[evGW0@r2SCAN] BeO [Pm3̄n]: computed minimum direct energy gap = 7.980 eV [expt.: BeO (P63mc): band gap 10.59 eV (ground-state structure, not zinc-blende)]
[r2SCAN] Hf₂NbAg [P4/mmm]: a-axis lattice constant = 3.378 Å, c = 6.936 Å, D_calc = 11.70 g/cc, average nearest-neighbor distance = 2.929 Å
[HSE06+D3] GeH₃Cl [Cmc2₁], under 1.5 GPa: a-axis lattice constant = 6.805 Å, lattice constant b = 5.323 Å, c = 8.043 Å, D_calc = 2.533 g/cc, average nearest-neighbor distance = 1.649 Å, shortest H–X distance (X in the first shell) = 1.510 Å
[HSE06] Sc₂HgAl [P4/mmm]: electronic density of states near the Fermi level (within about 0.4 eV) = 0.467 states/eV per atom
[HISS] MgHf₂Pd₃ [P4/mmm]: atomic volume = 17.8 Å3/atom
[PET-MAD-S 1.6 (machine-learned potential)] Cd2Zn2SeTe3 [Cm]: polycrystalline shear modulus in the Voigt-Reuss-Hill approximation = 18.62 GPa, Young's modulus E in the Hill approximation = 48.95 GPa, νH = 0.315, longitudinal sound velocity vl (polycrystalline) = 3.495 km s⁻¹, vt (polycrystal) = 1.817 km s⁻¹, θD from the mean sound velocity = 194.7 K
[MACE-MPA-0 (machine-learned potential)] Ni₂CoIn₃ [Cmmm]: frequency of the lowest Γ-point optical mode (negative values denote imaginary frequencies) = 48.11 cm-1
[optPBE-vdW] lithium niobate-type MgTiO₃: formation energy from the elements = -3.21 eV atom⁻¹ [expt.: MgTiO3 (R-3): formation enthalpy -1571.8 kJ/mol, or -3.2581 eV/atom (298 K)]
[MACE-MPA-0 (machine-learned potential)] TiHfCN [P4mm]: polycrystalline shear modulus in the Voigt-Reuss-Hill approximation = 174.7 GPa, Young's modulus E in the Hill approximation = 430.5 GPa, second-order elastic constant C11 = 513.2 GPa, second-order elastic constant C12 = 178.9 GPa, second-order elastic constant C13 = 130.1 GPa, second-order elastic constant C33 = 509.8 GPa
[r2SCAN] Ga₂O₃ [Ia3̄], under 1.5 GPa (remark: without LO-TO splitting): highest-frequency Γ mode without LO–TO splitting = 731 cm-1 [expt.: Ga2O3 (β, C2/m) at ambient pressure: highest zone-centre phonon 763 cm⁻¹ (298 K, Ag(10), highest Raman-active mode)]
[r2SCAN] Pd2Au3In3 [P-62m]: frequency of the lowest Γ-point optical mode (negative values denote imaginary frequencies) = 29.66 cm-1
[PBEsol] Y₂Cu₂Sn [Cmmm]: resistivity ρ at 300 K = 38.2 μΩ-cm
[r2SCAN] PdAg3 [I4/mmm]: resistivity ρ at 300 K = 1.7 μΩ-cm
[MACE-MPA-0 (machine-learned potential)] RbNa₂TeH [P4/mmm] (remark: without LO-TO splitting): highest-frequency Γ mode without LO–TO splitting = 987 cm-1
[PBEsol+D3(BJ)] LaSF [P4/nmm]: atomic volume = 18.0 Å3/atom [expt.: volume 18.96 Å³/atom (diffraction)]
[AM05] Ce₃AlN [Pm3̄m]: magnetic moment = 0.34 Bohr magnetons per atom